DFT results

BaGeSe3 [Cmc2_1, orthorhombic] by r2SCAN+rVV10 → mean atomic volume 29 Å³ per atom
Li2ThI6 [P-31m] by r2SCAN+rVV10 → enthalpy of formation -1.4 eV per atom
chalcopyrite CuBS2 by r2SCAN0 → band-gap energy (hybrid DFT, r2SCAN0) 3.62 eV; vs experiment: optical gap = 3.61 eV (at an unstated temperature, by diffuse reflectance, on a powder)
TiP2S6 [Fdd2, orthorhombic], temperature: 300 by r2SCAN+rVV10 → highest principal lattice thermal conductivity (LTC) at 300 K from an r2SCAN phonon BTE calculation 3.74 W/m-K, κ_lat along the lowest-conductivity axis (T = 300 K, r2SCAN+rVV10) 1.53 W/m-K, lattice thermal conductivity anisotropy κ_max/κ_min at 300 K (dispersion-corrected r2SCAN) 2.4, isotopically pure average lattice thermal conductivity at 300 K (r2SCAN, BTE) 2.72 W/m-K, average frequency-normalised phonon broadening at 300 K from r2SCAN including dispersion interactions 1.3 %, relative coherence contribution to the lattice thermal conductivity at 300 K (BTE, r2SCAN) 7 %
LuBr3 (lutetium bromide) [R-3, rhombohedral] by DD-r2SCANH with spin-orbit coupling → computed band gap 6.2 eV
ZrIBr [Pmn2_1, orthorhombic] by rev-vdW-DF2 → enthalpy of formation -1.1 eV per atom
SrPd2Ge2 (strontium palladium germanide) [I4/mmm, tetragonal] by r2SCAN+rVV10 → density 7.55 g cm⁻³, formation energy ΔEcp relative to the most competing phases -33 meV/atom, cohesive energy 4.53 eV per atom, density of states at the Fermi energy 0.53 per eV per atom
CaMgZn4 [F-43m] by r2SCAN → width of the photon-energy range with indefinite permittivity 0.00 eV, C* (CIE L*C*h) 6, L* 89, a* (+ red, − green) -3, b* -5, minimum principal-axis plasma energy ħω_p,min 6.23 eV
Li3Ge (lithium germanide) [Fm-3m, cubic], wavelength: 633, thickness: 10 by PBEsol → a* (+ red, − green) 66, b* -2, C* (CIE L*C*h) 66, flat-surface solar absorptance 32 %, daylight transmittance at a film thickness of 10 nm 90 %, width of the photon-energy range with indefinite permittivity 0.00 eV
CaCu4As2 (calcium copper arsenide) [R-3m, rhombohedral] by r2SCAN+rVV10 → signed spin polarisation of the current (majority +, minority −) 0.0 %, square root of the Fermi-surface average of v_F² 6.07 10⁵ m/s, min. plasma freq. over all directions 3.09 eV, bulk resistivity times mean free path, ρ0λ 28.1 10⁻¹⁶ Ω m², (ρλ)_min (best transport axis) 26.3 10⁻¹⁶ Ω m², ρ0λ along the worst transport axis 32.6 10⁻¹⁶ Ω m²
ThPd intermetallic [Pnma, orthorhombic] by r2SCAN → signed spin polarisation of the current (majority +, minority −) 0.0 %, min. plasma freq. over all directions 3.19 eV, highest Drude plasma frequency along any direction 3.87 eV, bulk resistivity times mean free path, ρ0λ 16.1 10⁻¹⁶ Ω m², (ρλ)_min (best transport axis) 13.6 10⁻¹⁶ Ω m², ρ0λ along the worst transport axis 18.0 10⁻¹⁶ Ω m²
damaraite (Pb3O2(OH)Cl) by G0W0 from r2SCAN (with r2SCAN's spin-orbit coupling added) → computed direct QP gap (G₀W₀+SOC) 3.42 eV, computed ΔEg (direct minus fundamental, SOC-corrected G0W0) 0.00 eV
CsAgCdSe2 (cesium silver cadmium selenide) [P2_1/c, monoclinic], temperature: 300, mass of: Se, mass: 127.6 by Boltzmann equation in r2SCAN+rVV10, with Se's mass set to 127.6 → orientation-averaged phonon thermal conductivity at 300 K from the Boltzmann transport equation using r²SCAN and a modified mass for one element 0.52 W/m-K, r2SCAN Boltzmann-transport lattice thermal conductivity κl along the best-conducting direction at 300 K after mass substitution on one element 0.57 W/m-K, lattice thermal conductivity along the least conductive direction at 300 K (BTE, r2SCAN, one element's atomic mass modified) 0.48 W/m-K, ratio of maximum to minimum directional lattice thermal conductivity at 300 K from the Boltzmann transport equation with r2SCAN and an altered atomic mass for one element 1.19, κ_lat (avg., isotopically pure, 300 K, r2SCAN-BTE, mass of one element modified) 0.53 W/m-K, mean relative phonon linewidth at 300 K (BTE, r2SCAN, one element's mass changed) 5.5 %
BaGaSi [P6/mmm] by r2SCAN → enthalpy of formation -0.5 eV per atom
delafossite AgAlO2 [R-3m, rhombohedral], gap: HSE06, wavelength: 532, thickness: 500 by r2SCAN with independent particles and HSE06's gap, where absorption reaches 1 per μm (remark: by direct transitions alone, 1.35 eV above the indirect gap) → photon energy at which the absorption coefficient reaches 1 μm⁻¹ 4.16 eV
K5Sb2I [I4/mcm, tetragonal] by r2SCAN (remark: or more) → highest hole effective mass in any crystal direction 50 mₑ